CaCdF4 in R-3m, (11-20) surface, 3.8 Å film by HSE06@PBE → electron affinity 2.7 eV
CoRu in R-3m by SevenNet-l3i5 (machine-learned potential) → volume 12 Å³/atom
SrCaTi2O6 in I-42m, (100) facet, 8.1-Å-thick slab by PET-OMAD-S (machine-learned potential) → surface energy 1.1 J/m2
ZrTiS4 in P2_1/m, (010) facet, 7.3-Å-thick slab by DFT-PBE → calculated smallest direct gap 1.053 eV
galena (lead sulfide) by DFT-PBEsol → volume 26 Å³/atom; vs experimental value: volume = 25.86 Å³/atom (120 K, diffraction)
SrHF in F-43m by PET-MAD-S 1.6 (machine-learned potential) → volume 16 Å³/atom
FeB-type TiSi in Pnma, (010) surface, 7.3 Å film by DFT-PBEsol → work function 4.0 eV
CdZnSSe in P3m1, iodine at the sulfur position, 1 of 9 replaced by PET-MAD-S 1.6 (machine-learned potential) → substitution energy 0.7 eV
fluorite-type cobalt disilicide, (111) facet, 9.2-Å-thick slab by DFT-PBE (remark: doubtful: it includes the strain energy of another functional's geometry) → surface energy 1.5 J/m2
cubic cadmium fluoride, (110) facet, 9.7-Å-thick slab by HSE06@PBE → ionization energy 9.1 eV; vs experimental value: CdF2 (Fm-3m): ionisation energy = 11.7 eV (photoemission threshold, UPS)
PtPdSi in C2/m by DFT-PBEsol → lattice constant a 7.062 Å, lattice constant b 3.929 Å, lattice constant c 7.100 Å, density 12.01 g/cm³, mean distance to the nearest neighbour 2.449 Å, β of the conventional cell 112.2 °
Y2ScGaN4 in R3m, (11-20) facet, 8.2-Å-thick slab by HSE06+D3(BJ) → electron affinity 1.9 eV
PdSeS in Pca2_1 by DFT-r2SCAN (remark: doubtful: so small a gap may close between the k-points) → calculated band gap 0.1 eV; vs experimental value: PdSeS (alloy, Pbca): band gap = 0.65 eV
MoSeTe in Pmn2_1, 2D sheet, layer count 2 by DFT (LDA) → density of states within about 0.2 eV of the Fermi level 0.313 states/eV per atom
Fe2Ni3 in C2/m, (100) facet, 7.1-Å-thick slab by DFT (LDA) → work function 4.3 eV
AgCuGa2Se4 in I-4 by DFT-PBE → lattice constant a 5.852 Å, lattice constant c 11.35 Å
HfTiO4 (hafnium titanate) in P2/c, (001) facet, 7.6-Å-thick slab by HSEsol → ionization energy 7.1 eV
HfTaCN in R3m by DFT-PBE → density of states within about 0.4 eV of the Fermi level 0.283 states/eV per atom
FeSn2 in I4/mcm, (101) surface, 6.1 Å film by DFT (LDA) (remark: not the ground state; doubtful: it includes the strain energy of another functional's geometry) → surface energy 1.2 J/m2
Ge2NPO in Cc, (010) facet, 6.2-Å-thick slab by HSE06@PBE → electron affinity 4.0 eV
Y2Lu2O3S3 in Pm by PBEsol0 → calculated band gap 3.8 eV
NiAl6 in R-3m, (11-20) facet, 5.6-Å-thick slab by DFT-PBEsol → mean distance to the nearest neighbour 2.596 Å, distance between the film's outermost nuclei 4.217 Å, shortest distance between two atoms 2.317 Å
GaAl4P4As in Cm, S substituting for P (site 2 of 4), 1 in 12 by PET-OMAD-S (machine-learned potential) → substitution energy -0.7 eV
MgZn5O6 in P31m, (10-10) facet, 14.6-Å-thick slab by PBEsol+D3 (remark: doubtful: it includes the strain energy of another functional's geometry) → surface energy 1.6 J/m2
AlInN2 in R-3m, (11-20) facet, 4.6-Å-thick slab by MACE-MPA-0 (machine-learned potential) → surface energy 1.7 J/m2
Al2PAs in P3m1, neutral As vacancy (site 2 of 2), 32-atom cell, from the pure elements by PBEsol+D3(BJ) (remark: doubtful) → defect formation energy 3.8 eV
14H-cadmium iodide by PBE+D3(BJ) → calculated band gap 2.2 eV; vs experimental value: CdI2 (phase not stated): band gap = 3.5 eV
In2AlP2As in P3m1, neutral phosphorus on the indium site (next to 3 As and 1 P), 24-site supercell, all Δμ = 0 relative to the elemental phases by DFT-r2SCAN → defect formation energy 2.4 eV
InAlSb2 in I-42d, Te substituting for Sb, 1 in 16 by SevenNet-0 (machine-learned potential) → substitution energy -0.4 eV
SnSSe in C2/m by PBE+D3(BJ) → calculated smallest direct gap 1.016 eV
ZrO2 (zirconia) in P4_2/nmc, (100) facet, 5.3-Å-thick slab by HSE06@PBE → calculated band gap 4.3 eV; vs experimental value: bulk ZrO2 (tetragonal, P42/nmc): band gap = 5.8 eV
Co2GaAl2 in P3m1, (11-20) surface, 8.0 Å film by DFT-PBE → density of states within about 0.2 eV of the Fermi level 0.856 states/eV per atom